{"formula": "FeSb2", "case": "(010)-oriented slab, ≈13 Å thick, Sb → P substitution at the outermost Sb sites", "xc": "GGA-PBEsol", "net magnetic moment μ [Bohr magnetons per atom]": 0.2}
{"formula": "NbVN2", "sg": "P-6m2", "case": "(11-20) surface, 4.3 Å film", "xc": "GGA-PBEsol", "mean nearest-neighbour distance [angstrom]": 1.932, "distance between the top and bottom atomic planes of the slab [angstrom]": 2.814, "shortest interatomic distance [angstrom]": 1.884}
{"formula": "orthorhombic tridymite (SiO2)", "sg": "No. 20", "experiment": "SiO2 (P42/mnm): optical gap 8.75 eV (single crystal, 290 K, optical absorption threshold)", "xc": "WC", "computed minimum direct band gap [eV]": 5.683}
{"formula": "Sr2CuO2Br2", "sg": "I4/mmm", "experiment": "a = 3.991, c = 17.136 Å (single crystal, single-crystal X-ray diffraction)", "xc": "PBE+D3(BJ)", "lattice parameter a [angstrom]": 3.992, "unit-cell parameter c [angstrom]": 17.10}
{"formula": "SnSSe", "sg": "Pm", "case": "sheet, 2 layers", "xc": "PBE+D3(BJ)", "remark": "doubtful", "conduction-band effective mass [m0]": 0.34}
{"formula": "SnGe4SeTe4", "sg": "No. 8", "case": "neutral Te monovacancy (site 2 of 4), 30-atom supercell, referenced to the pure elements", "xc": "GGA-PBEsol", "remark": "doubtful: it includes the strain energy of another functional's geometry", "formation energy [eV]": 2.9}
{"formula": "SiGeO4", "sg": "Cmmm", "case": "(100) surface, 12.3 Å film", "xc": "GGA-PBE", "computed VBM–CBM gap [eV]": 2.6}
{"formula": "GeSiN2O", "sg": "No. 9", "case": "neutral antisite Ge on the Si sublattice, 30-atom supercell, referenced to the pure elements", "xc": "GGA-PBE", "remark": "doubtful: it includes the strain energy of another functional's geometry", "formation energy [eV]": 2.9}